Calculated properties

At the PBEsol level, AsGaInSb (space group R3m) (-2% [0001] uniaxial strain) shows a volume of 28.3 Å³/atom.

According to PET-OMat-S (machine-learned potential), CrN6NbRu4 (space group P-3m1) has a volume of 9.8 Å³/atom.

Experimentally, TiCu (P4/mmm) has a volume of 14.08 Å³/atom (diffraction). At the PBEsol level, B2 TiCu (space group Pm-3m) shows a volume of 14.0 Å³/atom.

Experimentally, unstrained Cu2O (Pn-3m) has a volume of 12.97 Å³/atom (diffraction). According to PBE, cuprite (Cu2O) (+1% equibiaxial strain in (111)) has a volume of 13.3 Å³/atom.

At the LDA level, SnGe3 (space group P3m1) (-0.5% uniaxial strain along [0001]) shows a volume of 24.9 Å³/atom.

As measured, NTa (P6/mmm) has a volume of 11.28 Å³/atom (diffraction). At the PBEsol level, delta-NTa (space group Fm-3m) shows a volume of 10.5 Å³/atom.

At the PET-OMat-S (machine-learned potential) level, TiW4 (space group C2/m) (-1.5% uniaxial strain along [010]) shows a volume of 16.0 Å³/atom.

When unstrained CdTiO3 (R-3) is measured, the volume is 11.85 Å³/atom (diffraction). At the MACE-MPA-0 (machine-learned potential) level, ilmenite CdTiO3 (space group R-3) (-2% biaxial strain in the (0001) plane) shows a volume of 12.0 Å³/atom.

At the MACE-MPA-0 (machine-learned potential) level, Al2GaBAs4 (space group P-42m) (+1.2% biaxial strain in the (001) plane) shows a volume of 21.3 Å³/atom.

At the rVV10 level, ordered Sn0.125Ge0.875O (space group Cm) shows a volume of 17.1 Å³/atom.

According to PET-OMat-S (machine-learned potential), Sn6C5Ge (space group P3m1) (at 4.5 GPa) has a volume of 17.4 Å³/atom.

According to r²SCAN, IrAgCuIn (space group Pmmm) has a volume of 15.7 Å³/atom.